Compound	Symmetry	Case	observed	Theory	Remark	Result
tetragonal ordered Hf$_{0.5}$Ti$_{0.5}$O$_{2}$	P$\bar{4}$m2	-	-	PBE+U	-	volume 10.8 Å³ per atom
Sr2SnRuO6	I4/m, tetragonal	-	-	LAK	-	magnetic moment 0.20 μB per atom
CuAu-type In$_{0.5}$Ga$_{0.5}$P	-	-	-	GFN1-xTB (tight binding)	-	shear modulus (Hill average) 32.32 GPa; Young's modulus (Hill average) 84.38 GPa; elastic constant C11 120.8 GPa; elastic constant C12 38.44 GPa; elastic constant C13 57.20 GPa; elastic constant C33 102.8 GPa
vacancy-ordered double perovskite K$_{2}$SnBr$_{6}$	Fm$\bar{3}$m	-	-	PBE	-	volume 35.5 Å³ per atom
orthorhombic NiRhF$_{5}$	Cmcm	-	-	PBE+U	-	largest spin moment on one atom 1.850 μB
Sn2S3Se	P3m1	+2% biaxial strain in the (0001) plane, other dimensions held	-	SevenNet-0+D3(BJ) (machine-learned potential)	-	energy relative to the unstrained cell 7.373 meV/atom; mean in-plane stress, positive in tension 2.474 GPa
tetragonal WS$_{3}$	P4/nmm	at 0.5 GPa	-	PBE+D3(BJ)	-	change in volume -2.194 %
vacancy-ordered double perovskite Rb$_{2}$PtBr$_{6}$	Fm$\bar{3}$m	with the lattice vectors of K$_{2}$PtBr$_{6}$	-	PBEsol	-	calculated band gap 1.10 eV
zinc blende CdS	F$\bar{4}$3m	-	volume = 24.81 Å³/atom (diffraction)	LDA	-	volume 23.8 Å³ per atom
rhombohedral Zn$_{2}$WGeO$_{6}$	R3	-	-	PBE	-	formation energy -1.58 eV per atom
orthorhombic ScTaO$_{4}$	Cmmm	-	-	LDA	-	hole mass (harmonic mean over directions) 2.022 m_e
rhombohedral CdSnSTe	R3m	-	-	PET-OMat-S (machine-learned potential)	without LO-TO splitting	highest zone-center phonon 181 cm⁻¹
CuGaAsCl	Cc	+0.75% uniaxial strain along [010]	-	PBE	-	calculated smallest direct gap 0.421 eV
monoclinic TaW$_{5}$N$_{6}$	Pm	-	-	PET-OMat-S (machine-learned potential)	-	bulk modulus 358 GPa
cubic Ni$_{4}$TiSiO$_{8}$	F$\bar{4}$3m	-	-	r2SCAN	-	volume 9.8 Å³ per atom
tetragonal Li$_{2}$MgBi	P4/mmm	-	-	PBE+D3(BJ)	-	formation energy -0.38 eV per atom